DFT-PBEsol gives SnInAu [Amm2] ([001] axis strained uniaxially by +2%) a volume of 24.0 Å³ per atom.
MACE-MPA-0 (machine-learned potential) gives Zn3HgS2Se2 [P3m1] a volume of 23.6 Å³ per atom.
PET-MAD-S 1.6+D3(BJ) (machine-learned potential) gives 2H-WSSe (+4.5% [1-100]/[11-20] shear strain) (remark: without LO-TO splitting) a highest zone-center phonon frequency of 413 cm⁻¹. As measured, WSSe (Janus 2H-type monolayer, P3m1) has a highest zone-centre phonon of 423 cm⁻¹ (monolayer, 10 K, Raman).
DFT-PBE gives a nanosheet of titanium ditelluride a density of states within about 0.2 eV of the Fermi level of 0.447 states/eV per atom.